At the BEEF-vdW level, TiTaMo₅ (Fmm2) shows a calculated E_g of 0.00 eV. According to SCAN, Ni₂SiGe (Fm3̄m) (under 12 GPa pressure) has a calculated E_g of 0.00 eV. At the r2SCAN level, CrFe₂Ru (I4/mmm) (remark: doubtful) shows a calculated E_g of 0.00 eV. At the rev-vdW-DF2 level, TeOI2 (P21/c) (at 1 GPa) shows a calculated E_g of 0.74 eV. At the rVV10 level, VPtSe2Te2 (Cm) (spins 120° spiral) shows a calculated E_g of 0.00 eV. At the rev-vdW-DF2 level, hexagonal close-packed nickel (sheared by +0.75% between the [0001] and [11̄00] axes) shows a calculated E_g of 0.00 eV. In experiments on unstrained Ni (Fm-3m), the band gap is 0 eV (a metal, no gap). According to HSEsol, Hf₂Te (C2/m) has a calculated E_g of 0.00 eV. At the HSE12 level, Hf₂ZrN₂ (R3m) shows a calculated E_g of 0.00 eV.